Calculated properties

SevenNet-0 (machine-learned potential) gives CrVO4 in I41md (remark: without LO-TO splitting) a highest optical phonon frequency at Γ of 720 1/cm. When CrVO4 (Cmcm) is measured, the highest zone-centre phonon is 930 cm⁻¹ (powder, Raman spectroscopy).

EAM (force field) gives PdNi in Pmmn, orthorhombic (remark: without LO-TO splitting) a highest optical phonon frequency at Γ of 254 1/cm.

rigid-ion Morse (force field) predicts that calcium zirconate in P3m1, trigonal (remark: without LO-TO splitting) has a highest optical phonon frequency at Γ of 757 1/cm.

PET-OMat-S+D3(BJ) (machine-learned potential) predicts that YInTe$_2$Cl$_2$ in Pc, monoclinic (remark: without LO-TO splitting) has a highest optical phonon frequency at Γ of 250 1/cm.

MACE-MPA-0+D3(BJ) (machine-learned potential) gives zinc zirconate in R3c, rhombohedral (remark: without LO-TO splitting) a highest optical phonon frequency at Γ of 714 1/cm.

PBE+D3(BJ) predicts that beta-indium monoselenide (remark: without LO-TO splitting) has a highest optical phonon frequency at Γ of 225 1/cm. Experimentally, it has a highest zone-centre phonon of 226.7 cm⁻¹ (single crystal, Raman).

DFT-PBEsol gives CuIn4 in Ccce (remark: without LO-TO splitting) a highest optical phonon frequency at Γ of 173 1/cm.

PET-OMat-S (machine-learned potential) predicts that CdSnSb$_2$ in P3m1, trigonal (remark: without LO-TO splitting) has a highest optical phonon frequency at Γ of 173 1/cm.

PET-MAD-S 1.6 (machine-learned potential) gives Ga$_2$Al$_3$As$_4$Sb in R3m, rhombohedral (remark: without LO-TO splitting) a highest optical phonon frequency at Γ of 381 1/cm.

DFT-PBEsol gives Co2PtNiAl4 in P4/mmm (remark: without LO-TO splitting) a highest optical phonon frequency at Γ of 388 1/cm.

DFT-PBEsol gives In2CTe in R3m (remark: without LO-TO splitting) a highest optical phonon frequency at Γ of 501 1/cm.

PET-OMAD-S (machine-learned potential) predicts that Hg2SSe in P3m1 (remark: without LO-TO splitting) has a highest optical phonon frequency at Γ of 242 1/cm.

DFT-PBE gives HfZrN2 in P-6m2 (remark: without LO-TO splitting) a highest optical phonon frequency at Γ of 630 1/cm.

PET-MAD-S 1.6 (machine-learned potential) predicts that MgCd$_2$SeTe$_2$ in P3m1, trigonal (remark: without LO-TO splitting) has a highest optical phonon frequency at Γ of 268 1/cm.

DFT (LDA) predicts that YBiI$_6$ in R3, rhombohedral (remark: without LO-TO splitting) has a highest optical phonon frequency at Γ of 178 1/cm.

PET-MAD-S 1.6 (machine-learned potential) predicts that Ti3MoN2 in Imm2 (remark: without LO-TO splitting) has a highest optical phonon frequency at Γ of 668 1/cm.

DFT-PBEsol gives Co$_3$Au in Pm$\bar{3}$m, cubic (remark: without LO-TO splitting) a highest optical phonon frequency at Γ of 238 1/cm.

DFT-PBEsol predicts that SnGeSi4 in Imm2 (remark: without LO-TO splitting) has a highest optical phonon frequency at Γ of 458 1/cm.

PET-OMat-S (machine-learned potential) gives Nb2GeS in Imm2 (remark: without LO-TO splitting) a highest optical phonon frequency at Γ of 341 1/cm.

DFT-PBE predicts that GaVC2 in P63mc (remark: without LO-TO splitting) has a highest optical phonon frequency at Γ of 857 1/cm.

MEAM (force field) predicts that CoCu$_4$ in C2/m, monoclinic (remark: without LO-TO splitting) has a highest optical phonon frequency at Γ of 240 1/cm.

Stillinger-Weber (force field) gives HgZnSe$_2$ in P6$_3$mc, hexagonal (remark: without LO-TO splitting) a highest optical phonon frequency at Γ of 317 1/cm.

DFT-PBEsol gives InBPSb in P3m1, trigonal (remark: without LO-TO splitting) a highest optical phonon frequency at Γ of 658 1/cm.

DFT-PBE gives Te$_5$Se in P2, monoclinic (remark: without LO-TO splitting) a highest optical phonon frequency at Γ of 163 1/cm.